Computed values

r2SCAN meta-GGA predicts that rhombohedral ScTiN2 [R-3m] has an unscreened free-carrier plasma energy ħω_p of 5.74 eV, a minimum unscreened plasma energy over polarizations of 5.62 eV, a first (lowest) plasmon energy of 1.98 eV, a width of the transparency window above the plasmon of 0.00 eV, a Q_LSP (−ε′/ε″) at 633 nm of 0.09 and a fraction of incident sunlight absorbed by an opaque specimen of 46 %.

r2SCAN meta-GGA predicts that orthorhombic Ag2Au2Al [Cmc21] has an unscreened free-carrier plasma energy ħω_p of 6.24 eV, a minimum unscreened plasma energy over polarizations of 5.66 eV, a Q_LSP (−ε′/ε″) at 633 nm of 1.1, a fraction of incident sunlight absorbed by an opaque specimen of 24 %, a luminous transmittance of a 10 nm thick film of 28 % and a width of the hyperbolic region of 0.00 eV.

r2SCAN meta-GGA predicts that orthorhombic Ba6MgAg5 [Cmmm] has an unscreened free-carrier plasma energy ħω_p of 3.55 eV, a minimum unscreened plasma energy over polarizations of 3.35 eV, a first (lowest) plasmon energy of 6.60 eV, a fraction of incident sunlight absorbed by an opaque specimen of 49 %, a luminous transmittance of a 10 nm thick film of 43 % and a width of the hyperbolic region of 0.00 eV.

r2SCAN meta-GGA gives Y2NiGa3 [Pmm2] an unscreened free-carrier plasma energy ħω_p of 4.40 eV, a minimum unscreened plasma energy over polarizations of 2.66 eV, a first (lowest) plasmon energy of 14.23 eV, a Q_LSP (−ε′/ε″) at 633 nm of 0.47, a fraction of incident sunlight absorbed by an opaque specimen of 42 % and a luminous transmittance of a 10 nm thick film of 36 %.

r2SCAN meta-GGA gives hexagonal CaGaSi [P63/mmc] an unscreened free-carrier plasma energy ħω_p of 3.81 eV, a minimum unscreened plasma energy over polarizations of 2.64 eV, a first (lowest) plasmon energy of 13.63 eV, a fraction of incident sunlight absorbed by an opaque specimen of 56 %, a luminous transmittance of a 10 nm thick film of 34 % and a width of the hyperbolic region of 0.00 eV.

r2SCAN meta-GGA predicts that Zr5BiP2 [I4/mcm] has an unscreened free-carrier plasma energy ħω_p of 2.40 eV, a minimum unscreened plasma energy over polarizations of 2.16 eV, a first (lowest) plasmon energy of 18.00 eV, a Q_LSP (−ε′/ε″) at 633 nm of 0.06, a fraction of incident sunlight absorbed by an opaque specimen of 45 % and a luminous transmittance of a 10 nm thick film of 30 %.

r2SCAN meta-GGA gives Co [P6/mmm] an unscreened free-carrier plasma energy ħω_p of 6.69 eV, a minimum unscreened plasma energy over polarizations of 6.53 eV, a first (lowest) plasmon energy of 14.52 eV, a Q_LSP (−ε′/ε″) at 633 nm of 0.55, a fraction of incident sunlight absorbed by an opaque specimen of 30 % and a luminous transmittance of a 10 nm thick film of 15 %. As measured, Co (P63/mmc) has a plasma energy of 3.97 eV (Drude fit by eye to infrared optical constants).

r2SCAN meta-GGA predicts that orthorhombic MgCoSi [Pnma] has an unscreened free-carrier plasma energy ħω_p of 3.54 eV, a minimum unscreened plasma energy over polarizations of 3.01 eV, a first (lowest) plasmon energy of 18.02 eV, a fraction of incident sunlight absorbed by an opaque specimen of 45 %, a luminous transmittance of a 10 nm thick film of 27 % and a width of the hyperbolic region of 0.00 eV.

r²SCAN+rVV10 gives trigonal Ni5Ga2Te4 [P-3m1] an unscreened free-carrier plasma energy ħω_p of 4.46 eV, a minimum unscreened plasma energy over polarizations of 2.91 eV, a first (lowest) plasmon energy of 17.63 eV, a Q_LSP (−ε′/ε″) at 633 nm of 0.20, a fraction of incident sunlight absorbed by an opaque specimen of 38 % and a luminous transmittance of a 10 nm thick film of 31 %.

r2SCAN meta-GGA gives Ca3Pd4Al4 [Immm] an unscreened free-carrier plasma energy ħω_p of 4.18 eV, a minimum unscreened plasma energy over polarizations of 3.74 eV, a first (lowest) plasmon energy of 12.55 eV, a Q_LSP (−ε′/ε″) at 633 nm of 0.62, a fraction of incident sunlight absorbed by an opaque specimen of 35 % and a luminous transmittance of a 10 nm thick film of 36 %.

r2SCAN meta-GGA gives hexagonal Sc6MoAs2 [P-62m] an unscreened free-carrier plasma energy ħω_p of 1.19 eV, a minimum unscreened plasma energy over polarizations of 1.07 eV, a first (lowest) plasmon energy of 15.79 eV, a Q_LSP (−ε′/ε″) at 633 nm of 0.11, a fraction of incident sunlight absorbed by an opaque specimen of 49 % and a luminous transmittance of a 10 nm thick film of 31 %.

r2SCAN meta-GGA predicts that tetragonal TaPt9Ga2 [P4/mmm] has an unscreened free-carrier plasma energy ħω_p of 2.78 eV, a fraction of incident sunlight absorbed by an opaque specimen of 42 %, a luminous transmittance of a 10 nm thick film of 10 %, a width of the hyperbolic region of 0.00 eV and an average interband ε₂ between 800 and 2500 nm of 28.

r2SCAN meta-GGA predicts that TaPd8Al2 [Immm] has an unscreened free-carrier plasma energy ħω_p of 3.95 eV, a minimum unscreened plasma energy over polarizations of 3.12 eV, a fraction of incident sunlight absorbed by an opaque specimen of 42 %, a luminous transmittance of a 10 nm thick film of 16 %, a width of the hyperbolic region of 0.00 eV and an average interband ε₂ between 800 and 2500 nm of 28.

r2SCAN meta-GGA predicts that monoclinic Ca2Zn2Ge [C2/m] has an unscreened free-carrier plasma energy ħω_p of 3.07 eV, a minimum unscreened plasma energy over polarizations of 2.36 eV, a first (lowest) plasmon energy of 12.35 eV, a fraction of incident sunlight absorbed by an opaque specimen of 49 %, a luminous transmittance of a 10 nm thick film of 28 % and a width of the hyperbolic region of 0.00 eV.

r2SCAN meta-GGA predicts that InSe2 [Cmcm] has an unscreened free-carrier plasma energy ħω_p of 3.23 eV, a minimum unscreened plasma energy over polarizations of 0.70 eV, a first (lowest) plasmon energy of 15.95 eV, an interband absorption edge of 0.40 eV, a fraction of incident sunlight absorbed by an opaque specimen of 63 % and a luminous transmittance of a 10 nm thick film of 49 %.

r2SCAN meta-GGA predicts that rhombohedral MgZnIn2 [R-3m] has an unscreened free-carrier plasma energy ħω_p of 8.05 eV, a minimum unscreened plasma energy over polarizations of 6.13 eV, a first (lowest) plasmon energy of 11.43 eV, a Q_LSP (−ε′/ε″) at 633 nm of 1.1, a fraction of incident sunlight absorbed by an opaque specimen of 16 % and a luminous transmittance of a 10 nm thick film of 11 %.

r2SCAN meta-GGA gives MgMnB4 [P6/mmm] an unscreened free-carrier plasma energy ħω_p of 3.81 eV, a minimum unscreened plasma energy over polarizations of 1.53 eV, a first (lowest) plasmon energy of 21.93 eV, a fraction of incident sunlight absorbed by an opaque specimen of 50 %, a luminous transmittance of a 10 nm thick film of 36 % and a width of the hyperbolic region of 0.56 eV.

r2SCAN meta-GGA gives triclinic AuGaSb [P-1] an unscreened free-carrier plasma energy ħω_p of 5.82 eV, a minimum unscreened plasma energy over polarizations of 3.93 eV, a first (lowest) plasmon energy of 13.10 eV, a Q_LSP (−ε′/ε″) at 633 nm of 0.66, a fraction of incident sunlight absorbed by an opaque specimen of 26 % and a luminous transmittance of a 10 nm thick film of 15 %.

r2SCAN meta-GGA predicts that NbSi [Pnma] has an unscreened free-carrier plasma energy ħω_p of 4.90 eV, a minimum unscreened plasma energy over polarizations of 4.22 eV, a first (lowest) plasmon energy of 19.97 eV, a Q_LSP (−ε′/ε″) at 633 nm of 0.06, a fraction of incident sunlight absorbed by an opaque specimen of 42 % and a luminous transmittance of a 10 nm thick film of 27 %.

r2SCAN meta-GGA gives tetragonal Sc2CoIr [P4/mmm] an unscreened free-carrier plasma energy ħω_p of 4.00 eV, a minimum unscreened plasma energy over polarizations of 3.61 eV, a first (lowest) plasmon energy of 13.45 eV, a fraction of incident sunlight absorbed by an opaque specimen of 46 %, a luminous transmittance of a 10 nm thick film of 31 % and a width of the hyperbolic region of 0.00 eV.

r2SCAN meta-GGA predicts that tetragonal YNi4Zn8 [I4/mmm] has an unscreened free-carrier plasma energy ħω_p of 5.15 eV, a minimum unscreened plasma energy over polarizations of 4.13 eV, a first (lowest) plasmon energy of 13.46 eV, a Q_LSP (−ε′/ε″) at 633 nm of 0.14, a fraction of incident sunlight absorbed by an opaque specimen of 35 % and a luminous transmittance of a 10 nm thick film of 25 %.

r2SCAN meta-GGA gives Y2Ni3CuGa4 [P-4m2] an unscreened free-carrier plasma energy ħω_p of 5.12 eV, a minimum unscreened plasma energy over polarizations of 4.13 eV, a first (lowest) plasmon energy of 14.13 eV, a Q_LSP (−ε′/ε″) at 633 nm of 0.67, a fraction of incident sunlight absorbed by an opaque specimen of 34 % and a luminous transmittance of a 10 nm thick film of 37 %.

r2SCAN meta-GGA predicts that cubic Mn3FeN [Pm-3m] has an unscreened free-carrier plasma energy ħω_p of 2.46 eV, a first (lowest) plasmon energy of 12.23 eV, a fraction of incident sunlight absorbed by an opaque specimen of 47 %, a luminous transmittance of a 10 nm thick film of 27 % and an average interband ε₂ between 800 and 2500 nm of 34.

r2SCAN meta-GGA predicts that tetragonal Sc5Rh4Ag [P4/mmm] has an unscreened free-carrier plasma energy ħω_p of 4.28 eV, a first (lowest) plasmon energy of 11.29 eV, a Q_LSP (−ε′/ε″) at 633 nm of 0.65, a fraction of incident sunlight absorbed by an opaque specimen of 40 %, a luminous transmittance of a 10 nm thick film of 48 % and a width of the hyperbolic region of 0.00 eV.